Computed values

With r2SCAN meta-GGA, we obtain for GaLiPtRh in #216 a magnetic moment of 0.00 μB per atom.

Calculations on post-perovskite F<sub>3</sub>NaNi with r2SCAN meta-GGA yield a magnetic moment of 0.00 μB per atom. When F3NaNi (phase not stated) is measured, the saturation moment per atom is 0.0118 μB (in a saturating field, 77 K, weak ferromagnetic moment of canted antiferromagnet).

Calculations on AlCsF<sub>4</sub> in #141 with DFT (PBE) yield a magnetic moment of 0.00 μB per atom.

With r2SCAN meta-GGA, we obtain for B<sub>2</sub>Na<sub>3</sub>O<sub>12</sub>Ta<sub>3</sub> in #189 a magnetic moment of 0.00 μB per atom.

With r2SCAN meta-GGA, we obtain for Hf2IrGe in P21/m a magnetic moment of 0.00 μB per atom.

With DFT-LDA, we obtain for CoRuV<sub>2</sub> in #225 a magnetic moment of 0.53 μB per atom.

With r2SCAN meta-GGA, we obtain for CuHf<sub>5</sub>Re<sub>4</sub> in #129 a magnetic moment of 0.00 μB per atom.

With r2SCAN meta-GGA, we obtain for As<sub>2</sub>Fe<sub>4</sub>Lu in #136 a magnetic moment of 1.50 μB per atom.

With r2SCAN meta-GGA, we obtain for Mn3Ni4Al in R-3m a magnetic moment of 1.81 μB per atom.

Calculations on Bi<sub>2</sub>La<sub>2</sub>Pb<sub>2</sub>Pt<sub>3</sub> in #156 with r2SCAN+rVV10 yield a magnetic moment of 0.00 μB per atom.

Calculations on Fe2CrO6 in I4122 with DFT (PBE) yield a magnetic moment of 0.00 μB per atom.

With r2SCAN+rVV10, we obtain for Co<sub>2</sub>SiTi in #225 a magnetic moment of 0.50 μB per atom. Experiment gives it a saturation moment per atom of 0.49 μB (L2_1 Heusler, 5 K, SQUID magnetometry).

Calculations on LaMg3As3 in R3m with r2SCAN meta-GGA yield a magnetic moment of 0.00 μB per atom.

With HSE06 hybrid DFT, we obtain for Lu<sub>6</sub>O<sub>18</sub>Sc<sub>5</sub>Tl in #6 a magnetic moment of 0.00 μB per atom.

Calculations on Ag<sub>2</sub>Cu<sub>2</sub>K<sub>3</sub>O<sub>8</sub> in #2 with r2SCAN meta-GGA yield a magnetic moment of 0.07 μB per atom.

Calculations on Na2TeI6 in R-3 with rev-vdW-DF2 yield a magnetic moment of 0.00 μB per atom.

With r2SCAN meta-GGA, we obtain for Na3VOS3 in Cmc21 a magnetic moment of 0.00 μB per atom.

With r2SCAN meta-GGA, we obtain for Fe<sub>15</sub>Th<sub>2</sub>Ti<sub>2</sub> in #166 a magnetic moment of 1.73 μB per atom.

With DFT (PBE), we obtain for B<sub>4</sub>Nb<sub>3</sub>Ni in #47 a magnetic moment of 0.00 μB per atom.

With r2SCAN+rVV10, we obtain for KLaO<sub>2</sub> in #194 a magnetic moment of 0.00 μB per atom.

Calculations on CaCrO<sub>2</sub> in #123 with HSE06 hybrid DFT yield a magnetic moment of 0.00 μB per atom.

Calculations on Au3Ga in Cmcm with r2SCAN meta-GGA yield a magnetic moment of 0.00 μB per atom.

Calculations on CoO<sub>6</sub>SbSr<sub>2</sub> in #2 with r2SCAN+rVV10 yield a magnetic moment of 0.00 μB per atom.

Calculations on HfSe<sub>4</sub>Th in #13 with r2SCAN+rVV10 yield a magnetic moment of 0.00 μB per atom.

Calculations on MnSc2CrO7 in C2/m with r2SCAN+U yield a magnetic moment of 0.45 μB per atom.

With r2SCAN+rVV10, we obtain for KPdAlCl6 in P2_1/m a magnetic moment of 0.00 μB per atom.

With r2SCAN meta-GGA, we obtain for NaO<sub>4</sub>Rb<sub>4</sub>Tl in #18 a magnetic moment of 0.00 μB per atom.

With r2SCAN+U, we obtain for LiMnO<sub>5</sub>V in #146 (remark: the magnetic order is undecided) a magnetic moment of 0.38 μB per atom.

Calculations on Co<sub>3</sub>Ga in #225 with r2SCAN meta-GGA yield a magnetic moment of 1.25 μB per atom.

With DFT (PBE), we obtain for CeIr<sub>3</sub> in #166 a magnetic moment of 0.00 μB per atom.

With r2SCAN meta-GGA, we obtain for GaGe<sub>2</sub> in #44 a magnetic moment of 0.00 μB per atom.

With r2SCAN+rVV10, we obtain for Cs<sub>2</sub>PdSe<sub>4</sub> in #53 a magnetic moment of 0.00 μB per atom.